According to B1WC, tetragonal S2Si has a calculated E_g of 4.20 eV. According to r2SCAN+rVV10, AgCuPbSiTe4 (No. 82) has a calculated E_g of 0.54 eV. At the HSE06 level, CdGa2O4 (No. 111) (+2.4% biaxial (001) strain at constant perpendicular cell length) shows a calculated E_g of 2.98 eV. When unstrained CdGa2O4 (Fd-3m) is measured, the band gap is 3.5 eV (powder, diffuse reflectance). According to HISS+SOC, AlAsInP (No. 8) has a calculated E_g of 2.23 eV.